Simulation summary

Calculations on the (310) facet of Zr8O3N2 (space group C2/m) with DFT (r2SCAN) yield a surface energy γ of 1.92 J/m^2. With DFT (r2SCAN), we obtain for AgPd2F5 (space group C2/m) a ρ of 6.03 g/cc, a signed distance to the hull of all other phases (positive above) of 56 meV per atom and a cohesion energy of 3.24 eV atom⁻¹. Calculations on TlF3 (space group Immm) with DFT (r2SCAN) yield a theoretical bandgap of 2.14 eV. Calculations on Mg7Cd24ZnTe32 (space group Fmm2) with HSEsol yield a magnetic moment of 0.00 μB/atom. With r2SCANh, we obtain for Cr11Si24As (space group F222) a magnetic moment of 0.03 μB/atom. Calculations on ZrTa2C3 (space group Immm) with DFT (r2SCAN) yield a volume per atom of 11.7 Å3/atom. Calculations on CuNb3O8 (space group P21/c) with r2SCANh yield a magnetic moment of 0.00 μB/atom. Calculations on Sr3Sc4O9 (space group R3) with hybrid DFT (HSE06) yield a theoretical bandgap of 5.40 eV. Calculations on the (10-10) facet of Nb5Ga4 (space group P63/mcm) with BEEF-vdW, on RPBE's structures yield an E_ads(H) from BEEF-vdW of -1.10 eV, a ΔE_OH* (BEEF-vdW) of -2.11 eV and a ΔE_H* − ΔE_OH* (BEEF-vdW) of 1.01 eV. With DFT (r2SCAN), we obtain for the (201) facet of Zr2N (space group P42/mnm) a WF of 2.97 eV. Calculations on LiNiSnO4 (space group Imma) with r2SCAN+U yield a ρ of 5.36 g/cc and a signed distance to the hull of all other phases (positive above) of 40 meV per atom. Calculations on the (11-1) facet of Dy2Ir2Sn (space group C2/c) with DFT (r2SCAN) yield a surface energy γ of 1.26 J/m^2. With DFT (r2SCAN), we obtain for Zr7Ta8CrC16 (space group P-1) an E_f of -0.81 eV atom⁻¹. Calculations on the (310) surface of Pd3Pb2As (space group Cmc21) with DFT (r2SCAN) yield a WF of 4.22 eV. With DFT (r2SCAN), we obtain for Sr4CaO5 (space group C2/m) a magnetic moment of 0.00 μB/atom. As measured, VP2O7 (P21) has a volume of 12.38 Å³/atom (diffraction). Calculations on VP2O7 (space group Fdd2) with r2SCAN+U yield a volume per atom of 12.8 Å3/atom.